Simulation summary

Compound, Space group, System, Method, Remark, Result, measured
AsCa₂PPbSn, Pm, 2/2 SL, r²SCAN, -, mean distance from Sn to its nearest neighbour 2.516 Å; mean distance from Pb to its nearest neighbour 2.602 Å, -
MoNi₃, P4/mmm, -, GGA-PBEsol, doubtful, net moment 0.1 μB/atom, -
AuPd₄, Immm, -, GGA-PBEsol, -, energy of formation 0.0 eV/atom, -
Ru₃Ti₄W, P4/mmm, -, PET-MAD-S 1.6 (machine-learned potential), -, shear modulus (Hill average) 84.72 GPa; Young's modulus (Hill average) 217.8 GPa; elastic constant C11 332.5 GPa; elastic constant C12 96.98 GPa; elastic constant C13 78.06 GPa; elastic constant C33 352.7 GPa, -
TaCoMo, P-4m2, 2 + 2 superlattice, EAM (force field), -, volume 15 Å³/atom, -
CrN, Pnma, -, GGA-PBEsol, -, refractive index at 589 nm 3.022; refractive index at 193 nm 2.346; extinction coefficient at 193 nm 2.449, "CrN (carlsbergite, Fm-3m): refractive index = 2.439 (film, at 800 nm, spectroscopic ellipsometry)"
CuNi₃RhTa, R3m, -, r²SCAN, -, density of states within about 0.4 eV of the Fermi level 0.907 states/eV per atom, -
RhY, P6₃/mmc, -, r²SCAN+rVV10, -, energy of formation -0.8 eV/atom, "RhY (Pm-3m): formation enthalpy = -152.2 kJ/mol (powder, direct synthesis calorimetry at 1473 K)"
MoTi₈V, P4/n, 2/2 SL, r²SCAN, -, volume 17 Å³/atom, -
BiInSe₂, R-3m, -, BLYP, -, elastic constant C44 18.53 GPa; Poisson's ratio (Hill average) 0.257; longitudinal speed of sound in a polycrystal 2.936 km/s; transverse speed of sound in a polycrystal 1.678 km/s; elastic Debye temperature 173.2 K, -
Au₄Ni, I4/mmm, -, r²SCAN, "doubtful: the average over energy may be far from the value at the Fermi level itself, and can even change the other way", density of states within about 0.4 eV of the Fermi level 0.659 states/eV per atom, -
CNO₂Ti₄, P4/mmm, 1/1 SL, GGA-PBEsol, -, volume 10 Å³/atom, -